DFT results

PBEsol predicts that rhombohedral KNbO3 (R3m) (+1.5% uniaxial strain along [1-100], other dimensions held) has a wavenumber of the lowest-lying optical phonon at the Brillouin zone centre (negative if imaginary) of 163.9 cm^-1. PBEsol gives Ir₄SrY (F4̄3m) a wavenumber of the lowest-lying optical phonon at the Brillouin zone centre (negative if imaginary) of 69.44 cm^-1. PET-OMAD-S+D3(BJ) (machine-learned potential) predicts that Br₂Se₂Ti (C2/m) (at the lattice parameters of ZrSe₂Br₂) has a wavenumber of the lowest-lying optical phonon at the Brillouin zone centre (negative if imaginary) of 58.81 cm^-1. CHGNet 0.3.0 (machine-learned potential) predicts that Ir4Cu3 (R3) (at 10 GPa) has a wavenumber of the lowest-lying optical phonon at the Brillouin zone centre (negative if imaginary) of 41.14 cm^-1. PBEsol gives macedonite (PTO) (strained +1.5% in shear between [001] and [100]) a wavenumber of the lowest-lying optical phonon at the Brillouin zone centre (negative if imaginary) of 93.91 cm^-1, a direction-averaged optical dielectric constant of 6.987 and a directionally averaged long-wavelength refractive index of 2.643. Experimentally, unstrained PbTiO3 (P4mm) has an electronic permittivity of 6.25. Experimentally, unstrained PbTiO3 (tetragonal, P4mm) has a refractive index of 2.75 (at 589 nm). PBEsol predicts that Ir₃Mg (Imm2) ((001)-plane biaxial strain: -2.25%) has a wavenumber of the lowest-lying optical phonon at the Brillouin zone centre (negative if imaginary) of 124.2 cm^-1. MEAM (force field) predicts that L10 iron platinum (P4/mmm) (6 GPa) has a wavenumber of the lowest-lying optical phonon at the Brillouin zone centre (negative if imaginary) of 184.2 cm^-1. HSE06 gives Nb5Mo (Cmmm) a wavenumber of the lowest-lying optical phonon at the Brillouin zone centre (negative if imaginary) of 117.2 cm^-1. PET-OMAD-S (machine-learned potential) predicts that Ga₃MgPt (I4mm) has a wavenumber of the lowest-lying optical phonon at the Brillouin zone centre (negative if imaginary) of 103.3 cm^-1. PBEsol gives Tl2SnMg2Te4 (C2/m) a wavenumber of the lowest-lying optical phonon at the Brillouin zone centre (negative if imaginary) of 28.88 cm^-1. PBEsol gives LuMgNO (P4/mmm) (at the lattice parameters of LuFeNO) a wavenumber of the lowest-lying optical phonon at the Brillouin zone centre (negative if imaginary) of 99.14 cm^-1. rVV10 predicts that ClH₂HgN (Pmma) (+1% strain along [010], no Poisson relaxation) has a wavenumber of the lowest-lying optical phonon at the Brillouin zone centre (negative if imaginary) of 41.63 cm^-1. r2SCAN gives Al₂Se₄Te (I4/m) (1 GPa) a wavenumber of the lowest-lying optical phonon at the Brillouin zone centre (negative if imaginary) of 95.63 cm^-1, a Tr(κL)/3 at 300 K of 5.190 W/(m·K), a basal-plane (⊥ c) lattice thermal conductivity at T = 300 K of 4.408 W/(m·K), a κph ∥ c at 300 K of 6.753 W/(m·K) and an average lattice thermal conductivity of the isotopically pure crystal at 300 K of 5.338 W/(m·K). PBEsol gives MoNb₂O₈ (Cmm2) a wavenumber of the lowest-lying optical phonon at the Brillouin zone centre (negative if imaginary) of -280.8 cm^-1, a direction-averaged optical dielectric constant of 6.125 and a directionally averaged long-wavelength refractive index of 2.475. PET-OMat-S (machine-learned potential) predicts that Cl₆LiMo (R3̄) has a wavenumber of the lowest-lying optical phonon at the Brillouin zone centre (negative if imaginary) of 63.97 cm^-1. PET-MAD-S 1.6 (machine-learned potential) predicts that La3ZnSn2 (P4/mmm) has a wavenumber of the lowest-lying optical phonon at the Brillouin zone centre (negative if imaginary) of 42.91 cm^-1. PBEsol gives C₂HfNb (P6̄m2) a wavenumber of the lowest-lying optical phonon at the Brillouin zone centre (negative if imaginary) of 207.2 cm^-1, an ab-plane electron-phonon resistivity at 300 K of 39.00 μΩ cm, a c-axis electron-phonon resistivity at 300 K of 8.741 μΩ cm, an electron-phonon coupling strength λ of 0.474 and a conduction-electron mean free path at 300 K of 8.647 nm. r2SCAN gives AgF₂H (P6₃/mmc) (strained +4.5% in shear between [11̄00] and [0001]) a wavenumber of the lowest-lying optical phonon at the Brillouin zone centre (negative if imaginary) of 17.87 cm^-1, a direction-averaged optical dielectric constant of 2.300 and a directionally averaged long-wavelength refractive index of 1.517. SevenNet-l3i5 (machine-learned potential) predicts that TiAgZnAl (F-43m) has a wavenumber of the lowest-lying optical phonon at the Brillouin zone centre (negative if imaginary) of 111.3 cm^-1. SevenNet-l3i5 (machine-learned potential) predicts that CuFe₂Pd₃ (P4/mmm) (at the lattice parameters of Fe₂Pd₃Au) has a wavenumber of the lowest-lying optical phonon at the Brillouin zone centre (negative if imaginary) of 15.77 cm^-1. SevenNet-0 (machine-learned potential) gives C₂Nb₄SnZn (P6̄m2) a wavenumber of the lowest-lying optical phonon at the Brillouin zone centre (negative if imaginary) of 46.07 cm^-1. PET-MAD-S 1.6+D3(BJ) (machine-learned potential) gives ordered In₀.₅Al₀.₅Sb (P4̄m2) ((001)-plane biaxial strain: +0.8%) a wavenumber of the lowest-lying optical phonon at the Brillouin zone centre (negative if imaginary) of 41.43 cm^-1. r2SCAN gives YAlO3 (Pnma) (+2.4% uniaxial strain along [100]) a wavenumber of the lowest-lying optical phonon at the Brillouin zone centre (negative if imaginary) of 131.4 cm^-1, a direction-averaged optical dielectric constant of 3.830 and a directionally averaged long-wavelength refractive index of 1.957. When unstrained YAlO3 (Pnma) is measured, the refractive index is 1.95. When unstrained YAlO3 (orthorhombic distorted perovskite (Pbnm), Pnma) is measured, the electronic permittivity is 3.7 (single crystal, along c, 300 K, spectroscopic ellipsometry). PBEsol predicts that Cs2RbCdF6 (C2/m) has a wavenumber of the lowest-lying optical phonon at the Brillouin zone centre (negative if imaginary) of 20.44 cm^-1. PET-OMat-S (machine-learned potential) gives Cu₈NiPt₃ (P3̄m1) a wavenumber of the lowest-lying optical phonon at the Brillouin zone centre (negative if imaginary) of 81.18 cm^-1. GFN1-xTB (tight binding) predicts that laitakarite (Bi₄Se₃) has a wavenumber of the lowest-lying optical phonon at the Brillouin zone centre (negative if imaginary) of 25.85 cm^-1. rVV10 predicts that CdCuI₃ (C2/m) has a wavenumber of the lowest-lying optical phonon at the Brillouin zone centre (negative if imaginary) of 26.09 cm^-1. HSE06 gives MgPd2Sn (Fm-3m) a wavenumber of the lowest-lying optical phonon at the Brillouin zone centre (negative if imaginary) of 96.30 cm^-1. PBEsol+D3 predicts that thionyl dichloride (P2₁/m) (remark: doubtful: it relaxed to a cell whose proportions differ from the given one's by over 8%) has a wavenumber of the lowest-lying optical phonon at the Brillouin zone centre (negative if imaginary) of 45.63 cm^-1. r2SCAN predicts that Mg₅Te₆Zn (P3̄1m) has a wavenumber of the lowest-lying optical phonon at the Brillouin zone centre (negative if imaginary) of 42.53 cm^-1. r2SCAN predicts that ordered Sn₀.₅Ge₀.₂Si₀.₃ (R3m) has a wavenumber of the lowest-lying optical phonon at the Brillouin zone centre (negative if imaginary) of 31.02 cm^-1. r²SCAN+D3(BJ)-ATM gives AgBr₆Fr₂Lu (Fm3̄m) (+1.5% [110] uniaxial strain) a wavenumber of the lowest-lying optical phonon at the Brillouin zone centre (negative if imaginary) of 20.96 cm^-1, a direction-averaged optical dielectric constant of 3.464 and a directionally averaged long-wavelength refractive index of 1.861.